Ti2PBr (P-6m2) by DFT (PBE) => unit cell dimension a 3.349 angstrom, lattice constant c 7.047 angstrom, calculated density 5.011 g/cm^3, mean nearest-neighbour (NN) spacing 2.544 angstrom, shortest nearest-neighbor distance 2.466 angstrom
YAl2 (Fd-3m) by r2SCAN meta-GGA (remark: doubtful) => density of electronic states g(E) within roughly 0.4 eV on either side of the Fermi level 0.452 states/eV per atom
willemite-II silicon nitride, neutral vacancy on the Si sublattice, supercell size: 28 atoms by DFT (PBE) => total spin magnetic moment of the cell 4 μ_B
GeSiO4 (I41md), (110) surface, 6.5 Å film by DFT-LDA => VBM depth below vacuum 8.8 eV
alpha-titanium, neutral vacancy, supercell size: 36 atoms by r2SCAN meta-GGA => average outward movement of the atoms coordinating the defect site -0.016 angstrom, largest displacement magnitude among host-lattice atoms 0.045 angstrom
InGaAl2O6 (Cm) by DFT (PBEsol) => computed energy band gap 2.1 eV
pyrochlore Lu2Zr2O7 (Fd-3m) by DFT (PBE) => me* 0.56 m₀
VNbCN (P3m1), (11-20) facet, 7.2 Å thin film by DFT (PBEsol) => surface energy 2.9 J/m2
Cd6SSe4Te (P3m1), neutral vacancy on the Cd sublattice (site 6 of 6), supercell size: 36 atoms by r2SCAN meta-GGA (remark: doubtful: the moment doesn't fit the electron count, so bands are partly filled on this k-mesh) => computed largest energy gap near the Fermi level 0.762 eV, computed occupied-unoccupied gap 0.000 eV
rock-salt silver(I) chloride (Fm-3m), (001) facet, 21.8 Å thin film by PW91 => CBM depth below vacuum 4.3 eV [measured: AgCl (Fm-3m): electron affinity 3 eV]
ordered Ge1.5Si1.5N4 (Pm), S at the N position (site 7 of 8), site fraction 1/16 by PBE+D3(BJ) (remark: doubtful: it includes the strain energy of another functional's geometry) => ΔE_sub 3.3 eV
ordered Sn0.5Ge0.5Te (Cm) by DFT (PBE) => atomic volume 31 Å3/atom
PdSe2 (Pa-3) by r2SCAN meta-GGA => atomic volume 20 Å3/atom [measured: PdSe2 (Pbca): volume 21.20 Å³/atom (diffraction)]
In2BAlN4 (I-4), (100) facet, 4.6 Å thin film by revPBE+D3(BJ) (remark: doubtful: it includes the strain energy of another functional's geometry) => surface energy 2.0 J/m2
spinel zinc gallate (Fd-3m), Al at the Zn position, site fraction 1/4 by r2SCAN meta-GGA => ΔE_sub -1.1 eV
antifluorite lithium telluride, (111) facet, 3.7 Å thin film by HSE06@PBE => computed direct band gap 3.750 eV